Simulation summary

- CdZn3Se4 (space group Pm), on the lattice of MgZn3Se4: evGW@r²SCAN calculated E_g 2.63 eV [observed: CdZn3Se4 (alloy, F-43m): band gap 2.46 eV (film, 15 K, photoluminescence)]
- diamond (C), (110) plane strained biaxially by -2.4%: HSE06 calculated E_g 5.03 eV [observed: unstrained C (diamond, Fd-3m): band gap 5.4 eV (0 K)]
- chalcopyrite MgGeP2, +1.6% axial strain in the [001] direction: HSE06 calculated E_g 2.25 eV [observed: unstrained MgGeP2 (sphalerite, F-43m): band gap 2.0 eV]
- Cs2WO2S2 (space group C2/c), (001) plane strained biaxially by -1.5%: DD-RSH-CAM+SOC calculated E_g 4.99 eV